crystal	space group	method	remark	formation energy from the elements [eV per atom]	lab value
hexagonal Ag3Sn	P63/mmc	GGA-PBEsol	-	0.0	Ag3Sn (Pmmn): formation enthalpy = -18.76 kJ/mol, or -0.04862 eV/atom (298.15 K, solid-state EMF at 327-427 K)
HfZr3Ti2S4Se8	P1	r2SCAN+D3(BJ)	-	-1.6	-
monoclinic Bi3GaS3Te3	Pm	r2SCAN+rVV10	-	-0.4	-
LaTe2S	Cmcm	PET-MAD-S 1.6 (machine-learned potential)	doubtful: it includes the strain energy of another functional's geometry	-1.5	-